DFT results

crystal & space group & theory & remark & result & observed \\
\hline
K2NaAs & P63/mmc & r2SCAN+rVV10 & - & density 2.31 g/cm³; energy above competing phases -22 meV/atom; cohesive energy 2.03 eV/atom & - \\
HfTi3Ni4 & Pm & r2SCAN meta-GGA & - & formation energy -0.41 eV/atom & - \\
Li4Rh3Ge & Pmn21, orthorhombic & r2SCAN meta-GGA & - & volume 13.2 Å³/atom & - \\
Zr2TcFe & Fm-3m, cubic & r2SCAN meta-GGA & the magnetic order is undecided & magnetic moment 0.00 μB/atom & - \\
sulvanite-type copper tantalum selenide & P-43m, cubic & r2SCAN meta-GGA & - & density 6.27 g/cm³; cohesive energy 4.32 eV/atom & - \\
Ba4In2Ti2O11 & Fmm2, orthorhombic & HSE06 hybrid DFT & - & formation energy -2.69 eV/atom & - \\
Rb3Co3F14 & C2/m, monoclinic & r2SCAN+U & - & density 3.28 g/cm³; energy above competing phases 52 meV/atom & - \\
LaScNiP2 & P63mc, hexagonal & r2SCAN meta-GGA & - & shear modulus 70.1 GPa; Young's modulus 174 GPa & - \\
LaFeTcO6 & P1, triclinic & r2SCAN meta-GGA & - & volume 12.6 Å³/atom & - \\
EuTa2O6 & P4/mmm, tetragonal & r2SCAN meta-GGA & - & largest atomic moment 6.66 μB; magnetisation 0.00 T; size of the spin polarisation at Fermi level 0.0 %; lead of parallel spins over the best other order -5 meV per magnetic atom & - \\
Hf2ZrB6 & P6/mmm, hexagonal & r2SCAN meta-GGA & - & formation energy -1.07 eV/atom & - \\
Na3Fe2S4 & I222, orthorhombic & r2SCAN meta-GGA & - & volume 24.4 Å³/atom & Na3Fe2S4 (Pnma): volume 21.00 Å³/atom (diffraction) \\
Li2AlRhS4 & C2/c, monoclinic & r2SCAN meta-GGA & - & bulk modulus 70 GPa; shear modulus 43 GPa; Young's modulus 107 GPa & - \\
AgNiRuO4 & P2/m, monoclinic & r2SCAN+U & - & formation energy -0.96 eV/atom & - \\
Bi2TeO6 & P21/c, monoclinic & DFT (PBE) & - & volume 13.9 Å³/atom & - \\
GdCoC2 & Amm2 & r2SCAN+rVV10 & the magnetic order is undecided & magnetic moment 1.74 μB/atom & - \\